Simulation summary

Formula  Space group  Case  experimental value  Functional  Remark  Result
trigonal niobium(IV) sulfide  P-3m1  -  NbS2 (3-layer polytype, R3m): highest zone-centre phonon = 450 cm⁻¹ (Raman spectroscopy)  PET-OMat, harmonic (on a structure that the potential relaxed and DFT didn't)  -  frequency of the softest zone-centre optic mode with a machine-learning interatomic potential (negative when imaginary) 187 cm-1; highest zone-centre mode wavenumber from an ML force field neglecting LO/TO splitting 372 cm-1; MLIP-predicted frequency of the softest cell-doubling mode (negative for an unstable mode) 21 cm-1; phonon ω<sub>max</sub> (MLIP) 382 cm-1
tetragonal RbLiF<sub>2</sub>  I-42d  -  -  HSE06  -  calculated band gap 8.67 eV
B1 sodium fluoride  -  ion: Na, by: vacancy  -  the learned potential PET-MAD (on structures that it relaxed and DFT didn't)  -  Na vacancy migration barrier along the lowest-energy path (machine-learning potential) 0.75 eV; ML-potential V_Na diffusion barrier E<sub>mig</sub> for transport in all three directions 0.75 eV
ZrNCl  R-3m  -  electronic permittivity = 5 (in the basal plane, optical reflectivity)  r²SCAN  -  high-frequency dielectric constant ε<sub>∞</sub> (r2SCAN) 5.17
orthorhombic Ni<sub>3</sub>UO<sub>6</sub>  Cmc2<sub>1</sub>  -  -  r2SCAN+rVV10  -  volume 11.2 Å3/atom
La12Ru2Ag5  Immm  -  -  r²SCAN  -  magnetic moment per atom 0.00 μ_B/atom
monoclinic CaCoTc<sub>2</sub>O<sub>6</sub>  Pc  -  -  r2SCAN+U  -  maximum magnetic moment on an individual atom 2.55 μB; saturation magnetic polarisation J<sub>s</sub> 0.32 T; ferromagnetic stabilization energy relative to the lowest competing magnetic order -154 meV per magnetic atom
cubic TlU<sub>2</sub>O<sub>6</sub>  Fm-3m  -  -  r²SCAN  -  ΔE<sub>f</sub> -2.96 eV per atom
monoclinic Ca<sub>2</sub>YCuS<sub>4</sub>  C2/m  -  -  HSE06  -  calculated band gap 1.91 eV
trigonal Li<sub>2</sub>EuTe<sub>2</sub>  P-3m1  -  -  PBE  -  ΔE<sub>f</sub> -1.30 eV per atom
Mg2CdB2  R-3m  -  -  r²SCAN  -  shear modulus 59 GPa; Young's modulus (Y) 144 GPa
trigonal Cs<sub>2</sub>NbVBr<sub>6</sub>  P-3m1  -  -  r2SCAN+U  -  ΔE<sub>f</sub> -1.49 eV per atom
tetragonal lanthanum magnesium titanate  I4/m  -  -  HSE06  -  calculated band gap 4.92 eV
tetragonal bismuth zinc titanate  P4mm  -  -  HSE06+D3  -  ΔE<sub>f</sub> -1.82 eV per atom
TiMn6Ge6  P-62m  -  -  r²SCAN  -  ΔE<sub>f</sub> -0.09 eV per atom
orthorhombic Li<sub>2</sub>FeCrO<sub>4</sub>  Pmm2  -  -  r2SCAN+U  -  magnetic moment per atom 0.00 μ_B/atom
A-site-ordered perovskite LaCu<sub>3</sub>Fe<sub>4</sub>O<sub>12</sub>  -  -  ordered moment = 4 μB (for Fe, 50 K, neutron powder diffraction)  r2SCAN+U  -  maximum magnetic moment on an individual atom 3.92 μB; saturation magnetic polarisation J<sub>s</sub> 0.00 T; ferromagnetic stabilization energy relative to the lowest competing magnetic order -187 meV per magnetic atom
orthorhombic lead bismuth oxyiodide  Cmcm  -  -  optB86b-vdW  -  calculated density 8.48 g/cm3; energy above the convex hull of competing phases -61 meV per atom
cubic SrLaMgAg  F-43m  -  -  r²SCAN  -  ΔE<sub>f</sub> -0.10 eV per atom
Na2S  Pnma  ion: Na, by: vacancy, directions: 1  -  a learned potential (on structures that it relaxed and DFT didn't)  -  E<sub>m</sub> for Na vacancy migration (ML potential) 0.14 eV
rhombohedral Ti<sub>2</sub>B<sub>2</sub>C  R-3m  -  -  PBE  -  shear modulus 225 GPa; Young's modulus (Y) 518 GPa
hexagonal K<sub>2</sub>Ta<sub>3</sub>Re<sub>3</sub>Se<sub>6</sub>  P-6  -  -  r2SCAN+rVV10  -  magnetic moment per atom 0.00 μ_B/atom
RbSnSb  Imm2  -  -  HSEsol  -  calculated band gap 0.55 eV
hexagonal Ho<sub>3</sub>Mg<sub>3</sub>RhAu<sub>2</sub>  P-62m  -  -  r²SCAN  4f moments left out  magnetic moment per atom 0.00 μ_B/atom
orthorhombic BaCa<sub>4</sub>Sb<sub>4</sub>  Cmce  -  -  HSE06  -  calculated band gap 0.54 eV
monoclinic dithionitronium hexafluoroarsenate  C2/m  -  -  HSE06  -  calculated band gap 3.36 eV
triclinic CN<sub>4</sub>S<sub>3</sub>  P1  -  -  r2SCAN+D4  -  calculated band gap 1.95 eV
monoclinic YNi<sub>2</sub>B<sub>2</sub>  C2/c  -  -  r2SCAN+rVV10  -  calculated band gap 0.00 eV
KNbF6  Fm-3m  -  -  r²SCAN  -  high-frequency dielectric constant ε<sub>∞</sub> (r2SCAN) 1.72
hexagonal Ac<sub>3</sub>NS<sub>3</sub>  P6<sub>3</sub>/m  -  -  HSE06  -  calculated band gap 2.52 eV
orthorhombic lithium zinc vanadate  Imma  -  -  r²SCAN  -  volume 10.0 Å3/atom
tetragonal Cr<sub>2</sub>TiO<sub>6</sub>  P4<sub>2</sub>/mnm  -  -  r²SCAN  -  ferromagnetic stabilization energy relative to the lowest competing magnetic order 53 meV per magnetic atom